First-principles data

## Mn3Sn (space group P63/mmc)
GGA-PBE results
volume: 13.9 Å³/atom
experimental value: volume 15.77 Å³/atom (diffraction)

## BaSr3Zr2Sn2O12 (space group I4mm)
GGA-PBE results
remark: doubtful: it includes the strain energy of another functional's geometry
formation energy: -2.74 eV/atom

## monoclinic Al6P3As2Sb(100) surface (space group C2), slab thickness = 6.0 Å
GGA-PBE results
ionization potential: 5.20 eV

## B20 cobalt monogermanide(001) surface, slab thickness = 4.6 Å
GGA-PBEsol results
mean distance to the nearest neighbour: 2.321 Å
distance between the film's outermost nuclei: 3.013 Å
shortest distance between two atoms: 2.290 Å

## tetragonal TiAu4(001) surface (space group I4/m), slab thickness = 7.9 Å
r²SCAN results
work function: 4.53 eV

## monoclinic Bi2Sb2Se3Te3 (space group C2/m)
PET-MAD-S 1.6+D3(BJ) (machine-learned potential) results
bulk modulus: 33 GPa

## orthorhombic CdZnO2(010) surface (space group Pmc2_1), slab thickness = 18.2 Å
HSE06@PBE results
electron affinity: 5.40 eV

## monoclinic InGaSb2 (space group Cm), Pb(Ga) defect (6-fold site), 1/8 substitution
GGA-PBE results
remark: doubtful: it includes the strain energy of another functional's geometry
substitution energy: 0.08 eV

## skutterudite LaRu4P12, Ir(Ru) defect, 1/8 substitution
vdW-DF-C09 results
remark: doubtful: it includes the strain energy of another functional's geometry
substitution energy: -0.84 eV

## monoclinic ZnN2H4Se (space group P2_1), In(Zn) defect, 1/4 substitution
LDA results
remark: doubtful: it includes the strain energy of another functional's geometry
substitution energy: 1.56 eV

## rhombohedral RhCo4Ni2 (space group R3m)
SevenNet-l3i5 (machine-learned potential) results
lowest optical phonon at the zone centre (negative if imaginary): 56.97 cm⁻¹

## Pd (space group Fm-3m), (110) surface, 16.4 Å film
r²SCAN results
remark: doubtful: it includes the strain energy of another functional's geometry
surface energy: 1.89 J/m2
experimental value: Pd (fcc, Fm-3m): mean surface energy 2.1 J/m²

## CdI2-type magnesium iodide
r2SCAN+D3(BJ) results
shear modulus (Hill average): 10.36 GPa
Young's modulus (Hill average): 25.95 GPa
elastic constant C11: 50.78 GPa
elastic constant C12: 14.52 GPa
elastic constant C13: 5.84 GPa
elastic constant C33: 20.91 GPa

## diamond cubic silicon, P(Si) defect, 1/32 substitution
GGA-PBEsol results
substitution energy: 0.11 eV

## Heusler TiCo2Sn(110) surface, slab thickness = 6.4 Å
GGA-PBEsol results
work function: 4.41 eV

## monoclinic SiGe(001) surface (space group C2/m), H-terminated 13.4 Å slab
HSE06@PBE results
calculated band gap: 1.61 eV
experimental value: Si0.5Ge0.5 (alloy, amorphous): optical gap 1.45 eV (film, hydrogenated a-Si,Ge:H, about 50 at.% Ge, glow discharge, Tauc plot)

## Cr2AlB2 (space group Cmmm)
WC results
density of states within about 0.4 eV of the Fermi level: 0.506 states/eV per atom

## hexagonal WSiC2 (space group P6_3mc), V(Si)[0] defect, 32 atoms per supercell
r2SCAN+rVV10 results
density of states within about 0.4 eV of the Fermi level: 0.349 states/eV per atom

## tetragonal Ga3N2As (space group I-4m2)
PBE+D3 results
density of states within about 0.2 eV of the Fermi level: 0.098 states/eV per atom

## hexagonal iron germanide(10-10) surface, slab thickness = 15.6 Å
r²SCAN results
density of states within about 0.2 eV of the Fermi level: 0.539 states/eV per atom
spin polarisation near the Fermi level: -12.21 %
largest spin moment on one atom: 2.343 μB

## rhombohedral Li4Au2GaPb (space group R3m)
PBE+D3 results
density of states within about 0.4 eV of the Fermi level: 0.269 states/eV per atom

## delta-Pd2Al3(0001) surface, slab thickness = 10.4 Å
r²SCAN results
work function: 4.10 eV

## HfPt2SeTe5 (space group P3m1), P substituting for Te (site 4 of 5), 1 in 20
PBE+D3(BJ) results
lattice constant a: 3.952 Å
lattice constant c: 16.65 Å
mean distance from the doped site to its 3 nearest neighbours: 2.449 Å
change in volume per atom: -1.354 %

## rhombohedral SiC3(11-20) surface (space group R3m), slab thickness = 8.5 Å
PET-OMat-S (machine-learned potential) results
surface energy: 1.87 J/m2

## rhombohedral BVCGe (space group R3m), ultrathin sheet, thickness 1 layer
LDA results
remark: doubtful: it includes the strain energy of another functional's geometry
formation energy: 0.20 eV/atom

## cubic CsRbZrCl6 (space group F-43m)
GGA-PBE results
lattice constant a: 10.57 Å

## rhombohedral SnSi3(11-20) surface (space group R3m), H-terminated 6.1 Å slab
GGA-PBE results
ionization potential: 4.84 eV

## orthorhombic Ni2AlAs(100) surface (space group Pmn2_1), slab thickness = 5.3 Å
GGA-PBE results
work function: 4.70 eV

## gamma-tin nitride, V(Sn)[0] defect (6-fold site), 28 atoms per supercell
GGA-PBE results
net spin moment of the cell: 4.042 μB
largest spin moment on one atom: 0.758 μB

## monoclinic YVS6 (space group Pm)
PET-OMat-S (machine-learned potential) results
remark: doubtful: it includes the strain energy of another functional's geometry
formation energy: -0.82 eV/atom

## trigonal InGaAlP3 (space group P3m1), V(P)[0] defect (next to 3 Al and 1 Ga), 24 atoms per supercell
GGA-PBEsol results
remark: doubtful: the moment doesn't fit the electron count, so bands are partly filled on this k-mesh
calculated gap between filled and empty levels: 0.000 eV

## C15 NbCr2 (space group Fd-3m), neutral Nb-on-Cr antisite, 24-atom cell
GGA-PBE results
remark: doubtful: the average over energy may be far from the value at the Fermi level itself, and can even change the other way
density of states within about 0.4 eV of the Fermi level: 1.016 states/eV per atom